Calculated properties

At the revTPSS level, the (010) surface of orthorhombic CsPbBr3 (Pnma) (4.5 Å film) shows a calculated smallest direct gap of 4.060 eV.
According to DFT-LDA, ordered Cd1.5Hg1.5Zn2BeS6 (Cm, No. 8) (remark: doubtful: it includes the strain energy of another functional's geometry) has an energy of mixing from CdHgZn2S4 and CdHgBe2S4 in the P3m1 structure of -3.125 meV/atom.
According to DFT (PBEsol), Cs3P2Br4Cl5 (P1) has a formation energy of -1.25 eV per atom.
At the DFT (PBEsol) level, a (010)-oriented ordered In0.5Ga0.5As0.75Sb0.25 surface (Cm, No. 8) (film thickness 10.6 Å) shows a mean distance to the nearest neighbour of 2.528 Å, a distance between the film's outermost nuclei of 9.487 Å and a shortest distance between two atoms of 2.441 Å.
At the DFT (PBE) level, V_{Ga}⁰ in ordered Ga0.25Al0.75N (Pm, No. 6) (32-atom supercell) shows a net spin moment of the cell of 3 μB and a largest spin moment on one atom of 0.428 μB.
At the DFT (PBEsol) level, O_{N} (site 2 of 3) in NbTi4N5 (R-3m, No. 166) (20% O doping) shows a density of states within about 0.4 eV of the Fermi level of 0.476 states/eV per atom.
According to GFN1-xTB (tight binding), Ge (P6_3/mmc, No. 194) has a density of states within about 0.4 eV of the Fermi level of 0.471 states/eV per atom.
According to HSE06 hybrid DFT, rutile VO2 has a largest spin moment on one atom of 0.830 μB.
At the DFT-LDA level, a (11-20)-oriented InBP2 surface (R3m, No. 160) (film thickness 5.4 Å) shows a mean distance to the nearest neighbour of 2.058 Å, a distance between the film's outermost nuclei of 4.295 Å and a shortest distance between two atoms of 1.892 Å.
According to PET-OMat-S (machine-learned potential), V_{As}⁰ (site 3 of 3) in ordered Ga0.5Al0.5P0.25As0.75 (P1, No. 1) (32-atom simulation cell, with respect to the elemental phases) has a formation energy of 3.37 eV.
According to rev-vdW-DF2, N_{i}⁰ in rock salt LaSe (Fm-3m, No. 225) (32-atom host supercell, La-rich regime) (remark: doubtful: it includes the strain energy of another functional's geometry) has a formation energy of -0.96 eV.
At the DFT (PBEsol) level, ordered CuBr0.75Cl0.25 (P-43m, No. 215) shows a hole mass (harmonic mean over directions) of 0.439 m_e, a shear modulus (Hill average) of 11.61 GPa, a Young's modulus (Hill average) of 32.60 GPa, a highest zone-centre vibration of the computed cell of 225.9 cm⁻¹, an energy of mixing from CuCl and CuBr in the F-43m structure of 3.004 meV/atom and a Poisson's ratio (Hill average) of 0.403.
According to DFT (PBE), V_{Ge}⁰ in Zr3Ge3N8 (R3, No. 146) (28-atom supercell) has a mean outward shift of the defect site's first shell of neighbours of 0.502 Å and a largest shift of a host atom of 0.950 Å.
According to PBE+D3(BJ), a sheet of Al2TeSe (R3m) (1 layer) has a cleavage energy of 0.29 J/m².
At the DFT (PBE) level, a (100)-oriented CdSb-type ZnAs surface (film thickness 8.6 Å) shows a calculated band gap of 0.79 eV. Measurements on bulk ZnAs (Pbca) find a band gap of 0.9 eV (diffuse reflectance).
According to revPBE+D3(BJ), a (001)-oriented Bi2Ca surface (Cmcm, No. 63) (film thickness 11.3 Å) has a density of states within about 0.2 eV of the Fermi level of 0.616 states/eV per atom.
At the HSE06@PBE level, a (11-20)-oriented B2CS surface (R3m, No. 160) (film thickness 8.7 Å) shows an ionization energy of 5.16 eV.
At the HSEsol level, V_{Sc}⁰ (site 3 of 3) in GaSc5N6 (P-3m1, No. 164) (48-atom supercell) (remark: doubtful: the moment doesn't fit the electron count, so bands are partly filled on this k-mesh) shows a calculated widest gap near the Fermi level of 1.219 eV, a calculated gap between filled and empty levels of 0.000 eV, a net spin moment of the cell of 1.5 μB and a largest spin moment on one atom of 0.227 μB.
According to vdW-DF, the (001) surface of SnGe3 (C2/m) (14.3 Å film, hydrogen-capped) has an ionization energy of 4.53 eV.
At the DFT (PBEsol) level, Li_{Cu} in CsCl-type PdCu (on 1 of 16 sublattice sites) (remark: doubtful) shows a density of states within about 0.4 eV of the Fermi level of 0.640 states/eV per atom.
At the EAM (force field) level, the (010) surface of TaW (Imma) (9.1 Å film) shows a surface energy of 2.26 J/m².
At the PET-OMat-S+D3(BJ) (machine-learned potential) level, GaTlSeTe (P3m1, No. 156) shows a formation energy of -0.22 eV per atom.
According to r2SCAN meta-GGA, Pb2La3Ca3 (R-3m, No. 166) has an elastic constant C33 of 66.61 GPa, an elastic constant C44 of 21.29 GPa, a Poisson's ratio (Hill average) of 0.219, a longitudinal speed of sound in a polycrystal of 3.315 km/s, a transverse speed of sound in a polycrystal of 1.989 km/s and an elastic Debye temperature of 204.4 K.
According to PET-OMat-S (machine-learned potential), V_{Ga}⁰ (site 2 of 5) in Ga5InP2As4 (P3m1, No. 156) (36-atom simulation cell, with respect to the elemental phases) has a formation energy of 3.25 eV.